ordered W0.5Mo0.5S0.75Se1.25 in P3m1 by GFN1-xTB (tight binding) -> volume 18.6 Å³/atom
face-centered cubic Hg in Fm-3m by MACE-MPA-0 (machine-learned potential) -> volume 30.0 Å³/atom; vs measured: Hg (P21/c): volume = 45.13 Å³/atom (diffraction)
ordered InSe0.5S0.5 in P-6m2 by PBE+D3(BJ) -> volume 27.8 Å³/atom
Zr2SSe3 in P-3m1, P-3m1 order with 25% unlike pairs by GFN1-xTB (tight binding) (remark: doubtful: it relaxed to a cell whose proportions differ from the given one's by over 8%) -> volume 23.7 Å³/atom
ordered Hf0.5Ti0.5O2 in Pmc2_1 by DFT (LDA) -> volume 17.8 Å³/atom
CdI2-type MgI2 in P-3m1, (0001)-plane biaxial strain: +1% by PBE+D3(BJ) -> volume 33.9 Å³/atom; vs measured: unstrained MgI2 (P-3m1): volume = 34.18 Å³/atom (150 K, diffraction)
LaY3Al8 in P-4m2 by PET-OMat-S (machine-learned potential) -> volume 20.9 Å³/atom
W7Nb in P-4m2, +0.8% uniaxial strain along [100] by LAK -> volume 16.8 Å³/atom
PtSnWSe6 in P3m1 by rev-vdW-DF2 -> volume 22.9 Å³/atom
GePb3C4 in Pmm2 by DFT (LDA) -> volume 15.8 Å³/atom
Ni3Al4 in C2/m, uniaxial [010] strain of +0.5% by MEAM (force field) (remark: doubtful: it relaxed to a cell whose proportions differ from the given one's by over 8%) -> volume 14.0 Å³/atom
ordered Zr0.25Ti0.75O2 in Cm by GFN1-xTB (tight binding) -> volume 11.4 Å³/atom
Ga3PAs2 in Cc, (010)-plane biaxial strain: +2.25% by GFN1-xTB (tight binding) -> volume 24.2 Å³/atom
V4Co4N in Imm2, -1% uniaxial strain along [010] by DFT-PBEsol -> volume 10.7 Å³/atom
CdSnO2 in P4mm by PBEsol+D3(BJ) -> volume 15.7 Å³/atom
TaSiGe2 in P3m1 by DFT-PBE -> volume 23.5 Å³/atom
Mn2ZnO3 in Immm by PBE+U -> volume 11.0 Å³/atom
ordered Ta0.75Nb0.25C in I4/mmm, uniaxial [100] strain of -1.5% by DFT-PBEsol -> volume 10.8 Å³/atom
fcc Cu by DFT-PBEsol -> volume 11.4 Å³/atom; vs measured: volume = 11.79 Å³/atom (293 K, diffraction)
HfWNi2 in Pmmm by SevenNet-l3i5 (machine-learned potential) (remark: doubtful: it relaxed to a cell whose proportions differ from the given one's by over 8%) -> volume 14.8 Å³/atom
gamma-HMnO2 in P2_1/c by MACE-MPA-0 (machine-learned potential) -> volume 8.9 Å³/atom; vs measured: volume = 8.45 Å³/atom (diffraction)
Tl2LiInCl6 in P-3m1, uniaxial [0001] strain of +1% by DFT-PBE -> volume 29.1 Å³/atom
Cs2S3 in Cmc2_1 by DFT-PBEsol -> volume 33.1 Å³/atom; vs measured: volume = 34.21 Å³/atom (diffraction)
Pt2Pd3RuSi3 in Pm, uniaxial [100] strain of -1.5% by DFT-PBEsol -> volume 14.1 Å³/atom